Compound  Symmetry  System  expt.  Theory  Remark  Result
strontium iron oxide (Sr3Fe2O5)  Immm  at 6 GPa  Sr3Fe2O5 (Immm) at ambient pressure: ordered moment 2.76 μB (for Fe, 1.4 K, neutron powder diffraction)  LDA+U  -  near-Fermi-level density of states (DOS, window half-width ≈ 0.2 eV) 0.094 states/eV per atom; electron spin polarization in an energy window around EF 53.69 %; maximum site-projected spin moment 3.652 μ_B
MAX-phase Ta2GaC  -  (0001) in-plane biaxial strain of +1.2%  -  MS-PBEl  -  near-Fermi-level density of states (DOS, window half-width ≈ 0.2 eV) 0.391 states/eV per atom; strain energy 3.893 meV/atom; avg. in-plane stress (+ = tension) 3.682 GPa
SrScAu2Ga2 intermetallic  P-3m1  in the SrYAu2Ga2 lattice  -  HSE  -  near-Fermi-level density of states (DOS, window half-width ≈ 0.2 eV) 0.347 states/eV per atom
WIr2 intermetallic  Cmcm  -  -  r²SCAN  -  near-Fermi-level density of states (DOS, window half-width ≈ 0.2 eV) 0.516 states/eV per atom; ħω_p (directional average) 4.420 eV; directionally averaged resistivity–mean free path product 12.42 10⁻¹⁶ Ω m²
Mo2PtRh intermetallic  Pmm2  -  -  HSE12s  -  near-Fermi-level density of states (DOS, window half-width ≈ 0.2 eV) 0.481 states/eV per atom; average Fermi velocity 6.345 10⁵ m/s
PdCoO2 delafossite  -  -  -  LDA  -  near-Fermi-level density of states (DOS, window half-width ≈ 0.2 eV) 0.168 states/eV per atom; average Fermi velocity 5.123 10⁵ m/s
gold silicide (Au4Si)  Im-3m  -  -  HISS  -  near-Fermi-level density of states (DOS, window half-width ≈ 0.2 eV) 0.225 states/eV per atom
CoNiAl5 intermetallic  Cm  -  -  HSE  -  near-Fermi-level density of states (DOS, window half-width ≈ 0.2 eV) 0.316 states/eV per atom
zirconium titanium selenide (ZrTiSe4)  P2/m  uniaxial [010] strain of -2%  -  LDA  -  near-Fermi-level density of states (DOS, window half-width ≈ 0.2 eV) 0.237 states/eV per atom
NiHf intermetallic  P21/m  -  -  AM05  -  near-Fermi-level density of states (DOS, window half-width ≈ 0.2 eV) 0.635 states/eV per atom; average Fermi velocity 3.086 10⁵ m/s
BaSrPd2Ga2  P-3m1  -  -  GGA-PBEsol  -  near-Fermi-level density of states (DOS, window half-width ≈ 0.2 eV) 0.616 states/eV per atom; GH 12.17 GPa; Hill-averaged Young's modulus 34.01 GPa; stiffness matrix element C11 91.72 GPa; stiffness matrix element C12 72.77 GPa; stiffness matrix element C13 38.15 GPa
SrCa3Cu intermetallic  Pm-3m  in the SrCa3Pt lattice  -  LDA  doubtful  near-Fermi-level density of states (DOS, window half-width ≈ 0.2 eV) 1.077 states/eV per atom
2H-vanadium diselenide  -  -  -  optB88-vdW  doubtful  near-Fermi-level density of states (DOS, window half-width ≈ 0.2 eV) 0.334 states/eV per atom
T′-La2CuO4  I4/mmm  +2% biaxial strain in the (001) plane  -  HSE  -  near-Fermi-level density of states (DOS, window half-width ≈ 0.2 eV) 0.089 states/eV per atom
ZnSc3Ru2 intermetallic  P4/mmm  -  -  AM05  -  near-Fermi-level density of states (DOS, window half-width ≈ 0.2 eV) 0.632 states/eV per atom
indium oxide (In3O2)  R-3m  -  -  HSE  -  near-Fermi-level density of states (DOS, window half-width ≈ 0.2 eV) 0.308 states/eV per atom
cobalt monoboride  Pnma  +1.5% shear deformation between [001] and [010]  -  rVV10  -  near-Fermi-level density of states (DOS, window half-width ≈ 0.2 eV) 0.262 states/eV per atom; strain energy 1.119 meV/atom; shear stress 3.047 GPa
Ti4CoP  I422  -  -  HSE  -  near-Fermi-level density of states (DOS, window half-width ≈ 0.2 eV) 0.654 states/eV per atom
As1 S2 Y3  P-3m1  -  -  LDA+SOC  -  near-Fermi-level density of states (DOS, window half-width ≈ 0.2 eV) 0.388 states/eV per atom
Zr2ZnAl3 intermetallic  R-3m  -  -  LDA  -  near-Fermi-level density of states (DOS, window half-width ≈ 0.2 eV) 0.533 states/eV per atom
CuAu2Zn3 intermetallic  P4/mmm  -  -  WC  -  near-Fermi-level density of states (DOS, window half-width ≈ 0.2 eV) 0.241 states/eV per atom
C54-titanium disilicide  -  under biaxial strain of +1.6% in the (100) plane, other dimensions fixed  -  HSE  -  near-Fermi-level density of states (DOS, window half-width ≈ 0.2 eV) 0.298 states/eV per atom
Y2PtAl intermetallic  Amm2  in the La2PtAl lattice  -  AM05  -  near-Fermi-level density of states (DOS, window half-width ≈ 0.2 eV) 1.066 states/eV per atom; average Fermi velocity 2.800 10⁵ m/s
HfCd intermetallic  P4/nmm  -  -  LDA  -  near-Fermi-level density of states (DOS, window half-width ≈ 0.2 eV) 0.647 states/eV per atom